{"formula": "TiC electrode on a HfO2/SiO2 gate dielectric (2.2 nm/0.4 nm) with 3 oxygen-plane and 4 contact-plane vacancies and the second plane containing 1 nitrogen and 2 oxygen", "xc": "DFT (PBE)", "work of separation per unit area [J/m^2]": 9.03}
{"formula": "delafossite CoCuO2", "xc": "r2SCAN meta-GGA", "net magnetization [μB per atom]": 0.00}
{"formula": "cubic CN3Th4", "sg": "Pm-3m", "xc": "r2SCAN meta-GGA", "formation energy per atom [eV/atom]": -1.41}
{"formula": "tungstenite (tungsten disulphide)", "sg": "P63/mmc", "case": "(0001)-oriented surface", "xc": "r2SCAN+rVV10", "surface energy γ [J/m^2]": 0.12}
{"formula": "cubic monocalcium silicate perovskite", "sg": "Pm-3m", "xc": "evGW0", "calculated band gap [eV]": 7.52}
{"formula": "hexagonal CaSiZn", "sg": "P-6m2", "case": "(10-10)-oriented surface", "xc": "r2SCAN meta-GGA", "surface energy γ [J/m^2]": 1.13}
{"formula": "tetragonal AsSSrY", "sg": "P4/mmm", "xc": "r2SCAN meta-GGA", "mass density [g cm⁻³]": 4.52, "atomization energy per atom [eV/atom]": 4.97}
{"formula": "orthorhombic barium zinc fluoride (BaZnF4)", "sg": "Cmc21", "xc": "a hybrid's calculation of manganese's light (HSE06 ΔSCF on r2SCAN+U's structure, scaled to measurement)", "luminescence energy of divalent manganese [eV]": 1.90}
{"formula": "rhombohedral As2Cu4Eu", "sg": "R-3m", "xc": "DFT (PBEsol)", "ΔE(f → empty bands) in the Hubbard-I limit [eV]": 0.6}
{"formula": "cubic Ga4Ta", "sg": "Im-3m", "xc": "r2SCAN meta-GGA", "net magnetization [μB per atom]": 0.00}
{"formula": "hexagonal BCa3N3", "sg": "P63/m", "xc": "HSE06 hybrid DFT", "calculated lowest direct bandgap [eV]": 2.30}
{"formula": "orthorhombic Se4Tl2W", "sg": "C222", "case": "(001)-oriented surface", "xc": "HSE06, with the vacuum from r2SCAN+rVV10", "ionisation potential at the HSE06 level [eV]": 5.41, "HSE06 electron affinity of the most stable surface [eV]": 4.10}
{"formula": "tetragonal CuGe3V4", "sg": "I4/mcm", "xc": "DFT-LDA", "atomic volume [Å3/atom]": 12.9}
{"formula": "MoS2 doped to 10^20.3 cm⁻³ with niobium and grown at 700 °C with the anion chemical potential a fraction 0.7 of the way from the anion-poor to the anion-rich limit", "xc": "VASP (PBEsol)", "log₁₀ of the valence-band hole concentration in cm⁻³": 20.30, "acceptor depth [eV]": 0.0980, "log10 of the solubility limit in cm⁻³": 20.64, "supersaturation Δμ [eV]": -0.182}
{"formula": "Ga2In2As3P under +0.1% strain", "xc": "golden rule with model ε(q) on k·p from HSE with spin-orbit coupling, exact exchange interpolated by composition", "log10(direct Auger coefficient C_n) [cm⁶/s]": -29.40}
{"formula": "tetragonal Be3Ni2Pt3", "sg": "P4/mmm", "xc": "DFT (PBE)", "atomic volume [Å3/atom]": 11.3}
{"formula": "NaInSi2O6", "sg": "C2/c", "xc": "r2SCAN+rVV10", "formation energy per atom [eV/atom]": -2.69}
{"formula": "Li2LaIrH8", "sg": "P-3", "xc": "r2SCAN meta-GGA", "formation energy per atom [eV/atom]": -0.58}
{"formula": "cubic AuLa", "sg": "Pm-3m", "xc": "DFT (PBE)", "net magnetization [μB per atom]": 0.00}
{"formula": "tetragonal Br4Cs2Eu", "sg": "I4/mmm", "xc": "r2SCAN+rVV10", "remark": "the magnetic order is undecided", "maximum local magnetic moment [Bohr magnetons]": 6.87, "saturation magnetisation μ_0M_s [T]": 0.27, "E(lowest non-FM order) − E(FM) [meV per magnetic atom]": 0.0}
{"formula": "orthorhombic BrTeY", "sg": "Pmmn", "xc": "rev-vdW-DF2", "atomic volume [Å3/atom]": 34.4}
{"formula": "GeSi alloy (Si fraction: 30%, dopant: Ga, doping level: 10^20.35/cm³, growth temperature: 900 °C)", "xc": "VASP (PBEsol with hybrid band edges)", "remark": "in holes, at the solubility limit", "base-10 logarithm of the doping limit per cm³": 20.46}
{"formula": "B-doped Nb Σ3(111) grain boundary", "xc": "VASP (PBEsol)", "average segregation energy [eV per solute]": -1.31, "grain-boundary embrittlement energy E_emb [eV per solute]": -1.04, "segregation energy of the most weakly bound segregant [eV]": -1.31, "GB excess volume [Å]": 0.374}
{"formula": "GeSi alloy (Si fraction: 50%, dopant: Ga, doping level: 10^19.5/cm³, growth temperature: 820 °C)", "xc": "Our DFT code (r2SCAN)", "log₁₀ of the valence-band hole concentration in cm⁻³": 19.50, "supersaturation Δμ [eV]": -0.494}